First-principles data

According to r2SCAN meta-GGA, La4O4SeS [P-3m1] has an εs of 16.1.

At the r2SCAN meta-GGA level, Rh5Sc2GeB2 [P4/mbm] shows a D_calc of 8.83 g cm⁻³, an E_compound − E_competing phases of -93 meV per atom, a cohesive energy per atom of 6.07 eV/atom and a density of states at the Fermi level of 0.19 per eV per atom.

At the r2SCAN meta-GGA level, TaAcLa2O7 [Cmcm] shows a mean atomic volume of 15.4 Å³ per atom.

According to r2SCAN meta-GGA, MoW2NbS8 [Pmm2] has a flat-surface solar absorptance of 68 %, a plasmonic FOM (−Re ε/Im ε) at 633 nm of 0.00, a 633 nm reflectivity of 33 % and a light transmittance τv of a layer of thickness 10 nm under daylight illumination of 48 %.

At the r²SCAN+rVV10 level, In3P2SCl [Pmn21] (remark: or more) shows an effective hole mass mh* along the direction of largest mass of 50 m_e.

According to r²SCAN, from the optical spectrum, ScYSe2 [P63/mmc] has a Drude plasma frequency of 3.20 eV.

At the r2SCAN meta-GGA level, KTlCl2 [Fm-3m] shows an εs of 19.5.

According to r2SCAN meta-GGA, BeTi2Si [Amm2] has a magnetic moment of 0.00 μB per atom.

At the r2SCAN meta-GGA level, BeCu2KS3 [Pmm2] shows a mean atomic volume of 17.9 Å³ per atom.

At the PET-OMAD, harmonic (on a structure that the potential relaxed and DFT didn't) level, silver indium ditelluride (AgInTe2) [I-42d] (element: Ag) shows a MLIP-predicted lowest ω_opt(Γ) (< 0 if imaginary) of 32 cm^-1, a maximum phonon frequency at Γ from a machine-learned interatomic potential (no NAC) of 166 cm^-1, a lowest vibrational wavenumber among modes that double the unit cell (machine-learned force field, negative when imaginary) of 29 cm^-1, a most negative phonon frequency (MLIP, 0 if no imaginary modes) of 0 cm^-1, a highest phonon wavenumber calculated with a machine-learning force field of 173 cm^-1 and a MLIP-predicted mean phonon wavenumber of 104 cm^-1. Experiment gives it a highest zone-centre phonon of 168 cm⁻¹ (far-infrared reflectivity).

At the r²SCAN+rVV10 level, BiAgSr2Se4 [Cmmm] shows a lowest optic-mode frequency ω_opt,min of -37 cm^-1 and a wavenumber of the highest vibrational mode at the Brillouin zone center with TO–LO splitting of 201 cm^-1.

According to vdW-DF-cx, Hg2TaS2 [R-3m] has a mean atomic volume of 21.4 Å³ per atom.